First-principles data

When MgNi in Pm-3m, No. 221 is calculated with r²SCAN, the largest local moment is 0.26 μ_B, the spontaneous magnetization is 0.08 T, the absolute spin polarisation at the Fermi level is 42 % and the energetic preference for ferromagnetism over the lowest-lying alternative ordering is 5 meV per magnetic atom.

We ran r2SCAN+rVV10 on Cs3PdSb in Cmcm, No. 63 and found that its largest local moment is 0.02 μ_B, its spontaneous magnetization is 0.02 T and its absolute spin polarisation at the Fermi level is 48 %.

We ran r²SCAN on Mn2NbO6 in P4_2/mnm, No. 136 and found that its largest local moment is 2.74 μ_B, its spontaneous magnetization is 0.00 T, its absolute spin polarisation at the Fermi level is 0.0 % and its energetic preference for ferromagnetism over the lowest-lying alternative ordering is -17 meV per magnetic atom.

We ran r2SCAN+rVV10 on rhombohedral LaCuO3 and found that its largest local moment is 0.71 μ_B, its spontaneous magnetization is 0.00 T and its energetic preference for ferromagnetism over the lowest-lying alternative ordering is -88 meV per magnetic atom.

We ran r²SCAN on Sr3MnFeO7 in I4mm, No. 107 (remark: the magnetic order is undecided) and found that its largest local moment is 3.07 μ_B, its spontaneous magnetization is 0.00 T, its absolute spin polarisation at the Fermi level is 0.0 % and its energetic preference for ferromagnetism over the lowest-lying alternative ordering is -5 meV per magnetic atom.

When Mn2Cu3Ge in P6_3/mmc, No. 194 is calculated with r²SCAN, the largest local moment is 4.10 μ_B, the spontaneous magnetization is 0.00 T, the absolute spin polarisation at the Fermi level is 0.0 % and the energetic preference for ferromagnetism over the lowest-lying alternative ordering is -108 meV per magnetic atom.

When KCuMnF6 in C2/c, No. 15 is calculated with r²SCAN (remark: the magnetic order is undecided), the largest local moment is 3.17 μ_B, the spontaneous magnetization is 0.00 T and the energetic preference for ferromagnetism over the lowest-lying alternative ordering is -45 meV per magnetic atom.

When Li3Fe5O8 in C2/m, No. 12 is calculated with r2SCAN+U, the largest local moment is 3.99 μ_B, the spontaneous magnetization is 1.16 T and the energetic preference for ferromagnetism over the lowest-lying alternative ordering is -10 meV per magnetic atom.

We ran r²SCAN on NbVF6 in P-1, No. 2 and found that its largest local moment is 2.11 μ_B, its spontaneous magnetization is 0.40 T and its energetic preference for ferromagnetism over the lowest-lying alternative ordering is 4.7 meV per magnetic atom.

When NaMnCl3 in R3c, No. 161 is calculated with r2SCAN+U, the largest local moment is 4.48 μ_B, the spontaneous magnetization is 0.00 T and the energetic preference for ferromagnetism over the lowest-lying alternative ordering is -25.8 meV per magnetic atom.

We ran r2SCAN+rVV10 on RbMnBi in P4/nmm and found that its largest local moment is 4.37 μ_B, its spontaneous magnetization is 0.00 T and its energetic preference for ferromagnetism over the lowest-lying alternative ordering is -221 meV per magnetic atom. In the lab, it shows an ordered moment of 4.24 μB (powder, for Mn, 4.2 K, neutron diffraction).

When Sm3Bi in I-4, No. 82 is calculated with r²SCAN (remark: 4f moments left out), the largest local moment is 0.11 μ_B, the spontaneous magnetization is 0.04 T, the absolute spin polarisation at the Fermi level is 28 % and the energetic preference for ferromagnetism over the lowest-lying alternative ordering is 29 meV per magnetic atom.

When GdBiAl2O6 in R3 is calculated with r²SCAN (remark: the magnetic order is undecided), the largest local moment is 6.88 μ_B, the spontaneous magnetization is 0.77 T and the energetic preference for ferromagnetism over the lowest-lying alternative ordering is 0.0 meV per magnetic atom.

When CdVF4 in I4_1md, No. 109 is calculated with r²SCAN (remark: the magnetic order is undecided), the largest local moment is 2.26 μ_B, the spontaneous magnetization is 0.42 T and the energetic preference for ferromagnetism over the lowest-lying alternative ordering is 1 meV per magnetic atom.

We ran r²SCAN on Co5O8 in F-43m, No. 216 and found that its largest local moment is 2.64 μ_B, its spontaneous magnetization is 0.46 T, its absolute spin polarisation at the Fermi level is 100 % and its energetic preference for ferromagnetism over the lowest-lying alternative ordering is 54 meV per magnetic atom.

We ran GGA-PBE on GdCu2 in P6/mmm, No. 191 and found that its largest local moment is 6.99 μ_B, its spontaneous magnetization is 0.00 T, its absolute spin polarisation at the Fermi level is 0.0 % and its energetic preference for ferromagnetism over the lowest-lying alternative ordering is -8 meV per magnetic atom.